Simulation summary

PET-OMat-S (machine-learned potential) run on EuGe3 [P63/mmc] finished: atomic volume = 22.0 Å³/atom
GFN1-xTB (tight binding) run on Pb5Sn2Se2Te5 [R3m, #160], at 1 GPa finished: atomic volume = 27.2 Å³/atom
DFT (PBEsol) run on AgScTeS [I212121] finished: atomic volume = 27.4 Å³/atom
OFR2 run on TiNi4Au [F-43m, #216], at 2.5 GPa finished: atomic volume = 12.0 Å³/atom
HSE06 hybrid DFT run on Pb2HfTiO6 [P4/mmm, #123], P4/mmm order with 33% unlike pairs finished: atomic volume = 13.1 Å³/atom
r2SCAN meta-GGA run on Mg2ZnSe2Te [Cmc21] finished: atomic volume = 27.2 Å³/atom
DFT (PBEsol) run on K2MnS2 [Ibam, #72], -0.75% uniaxial strain along [100] finished: atomic volume = 26.2 Å³/atom; vs lab value: unstrained K2MnS2 (Ibam): volume 27.06 Å³/atom (diffraction)
HSE06 hybrid DFT run on CdIn4P4S [R3m, #160] finished: atomic volume = 25.7 Å³/atom
CHGNet 0.3.0 (machine-learned potential) run on CoMnF6 [R-3, #148] finished: atomic volume = 12.6 Å³/atom
MACE-MPA-0+D3(BJ) (machine-learned potential) run on C6NH6Br3 [P2_1/m, #11], -3% biaxial strain in the (001) plane finished: atomic volume = 13.8 Å³/atom; vs lab value: unstrained C6NH6Br3 (P21/m): volume 14.00 Å³/atom (133 K, diffraction)
DFT (PBEsol) run on Ba2CoPO6 [Fm-3m, #225], spins ferromagnetic finished: atomic volume = 11.5 Å³/atom
DFT (PBEsol) run on Sc6P4SeS [C2, #5] finished: atomic volume = 18.2 Å³/atom